DFT results

Crystal; Space group; Case; Theory; Cell volume per atom [Å3/atom]; experiment
GaMg2BaO4F; I4/mcm, tetragonal; -; DFT-HSE06; 11.8; -
GaPd6Zr; Amm2, orthorhombic; biaxially strained by +0.5% in the (001) plane; DFT-r2SCAN; 15.5; -
TaNaS3; Pnma, orthorhombic; 3 GPa; DFT-PBEsol; 19.1; -
TiSSe; Cm; -; r²SCAN+D3(BJ); 20.7; -
Ga4BPAs4; Imm2, orthorhombic; -; GFN1-xTB (tight binding); 21.3; -
Ti2MgO4; Cmcm, orthorhombic; biaxially strained by +3% in the (001) plane; PET-OMAD-S (machine-learned potential); 10.0; -
Tl4Ag4S6TeSe; P1, triclinic; -; SevenNet-0 (machine-learned potential); 27.8; -
C10H15N3O8; P1, triclinic; -; r²SCAN+D3(BJ); 8.4; volume = 8.78 Å³/atom (291 K, diffraction)